DFT results

1. Zr3RhCo2Ga3, (10-10) film, about 12 Å thick (on the ordered crystal's own axes), with Mn for the outermost Co: PBEsol average nearest-neighbor distance 2.547 Å, separation of the outermost nuclei along the surface normal 10.51 Å, distance from a substituted site to the nearest host atom in the film 2.497 Å
2. Pb₂CdSe₃ (space group P3̄m1), neutral Pb-on-Cd antisite (PbCd), 24 atoms per supercell: LDA theoretical E_LUMO − E_HOMO 0.085 eV
3. FePd2Ni5 (space group C2/m): HSE06 (remark: doubtful: the cells may be in different spin or electronic states, so their differences needn't come from the stated change) density of states within about 0.4 eV of the Fermi energy 0.339 states/eV per atom, near-EF spin polarization -38.58 %
4. HfZrTi₂N₄ (space group R3̄m): r2SCAN enthalpy of formation -1.89 eV atom⁻¹
5. TiTaMo₂ (space group P4/mmm), substitutional Hf on the Ta site (HfTa), 1/8 substitution: PBEsol density of states within about 0.4 eV of the Fermi energy 1.202 states/eV per atom
6. Ga2AlBAs4 (space group Cm), S substituting for As (site 1 of 4), 1 in 36: mBEEF (remark: doubtful: it includes the strain energy of another functional's geometry) substitutional energy 0.19 eV
7. GdRuSi (space group P4/nmm), (100) surface, 8.3 Å film: r2SCAN total magnetic moment per atom 2.52 μB per atom
8. CdZn₇S₆Te₂ (space group P3m1): PBEsol theoretical E_LUMO − E_HOMO 0.114 eV
9. HfZrW₂C₄ (space group C2/m), neutral vacant Hf site (VHf), 32-atom cell, μi = μi(pure element): r2SCAN defect formation energy 4.26 eV
10. Mo4NiCuAl10 (space group Pmmm), Zn substituting for Al (next to 6 Al, 2 Cu and 4 Mo), 1 in 20: HSE06 density of states within about 0.4 eV of the Fermi energy 0.097 states/eV per atom, near-EF spin polarization -11.84 %, cell spin magnetic moment 2.204 Bohr magnetons, highest spin magnetic moment among all atomic sites 0.945 Bohr magnetons
11. Sn₂Ge₃ (space group I4₁), neutral Ge-on-Sn antisite (GeSn), 30 atoms per supercell: PBEsol density of states within about 0.4 eV of the Fermi energy 0.073 states/eV per atom
12. MnNi₂Al₃ (space group P4/mmm): optPBE-vdW (remark: doubtful: it includes the strain energy of another functional's geometry) enthalpy of formation -0.52 eV atom⁻¹
13. In₄GaNAs₄ (space group I4̄), (100)-oriented surface, 13.6 Å thick: HSE03 EA 4.12 eV
14. Li₃SbNi₂O₆ (space group C2/m): TASK highest spin magnetic moment among all atomic sites 1.653 Bohr magnetons; vs experiment: ordered moment 1.62 μB (for Ni, at a low temperature, by neutron diffraction, on a powder)
15. AuCuIn₄ (space group P4/mmm), (101)-oriented surface, 11.1 Å thick: EV93 WF 3.55 eV
16. In2Ga4AsSb5 (space group P3m1), Sn substituting for Sb (site 3 of 5), 1 in 15: r2SCAN lattice parameter a 4.350 Å, c lattice constant 21.76 Å, doped-site bond distance d_avg, averaged over the 4 nearest neighbours 2.711 Å, volume change per atom -0.541 %
17. MnNi₅ (space group P6̄2m), (101̄0)-oriented surface, 3.7 Å thick: r2SCAN average nearest-neighbor distance 2.374 Å, distance between the top and bottom atomic planes of the slab 2.352 Å, minimum interatomic distance 2.334 Å
18. Ba2Pt8As (space group Cm), K substituting for Ba, 1 in 6: PBEsol density of states within about 0.4 eV of the Fermi energy 0.538 states/eV per atom
19. Mo₂C (space group Pnnm), (010)-oriented surface, 7.8 Å thick: HSE06 theoretical E_gap 0.00 eV; vs experiment: bulk Mo2C (phase not stated): band gap 0 eV (a metal, no gap)
20. CdI2-type SiS₂, substitutional Nb on the Si site (NbSi), 6.25% Nb doping: r2SCAN+D3(BJ) cell spin magnetic moment 1 Bohr magnetons, highest spin magnetic moment among all atomic sites 0.539 Bohr magnetons
21. Fe₄Co (space group Fmmm), (010)-oriented surface, 7.9 Å thick: HSE06 WF 4.76 eV
22. TiPSe, (001)-oriented film, thickness t ≈ 12 Å (ordered-cell indices), Te substitution at the outermost Se sites: r2SCAN WF 5.01 eV
23. Ti₃Ni, (001)-oriented film, ~8 Å thick, outermost Ni replaced by Fe: PBEsol WF 4.17 eV
24. SrCu4As2 (space group P42/mnm), neutral Cu vacancy, 28-atom cell: HSE06 density of states within about 0.4 eV of the Fermi energy 0.159 states/eV per atom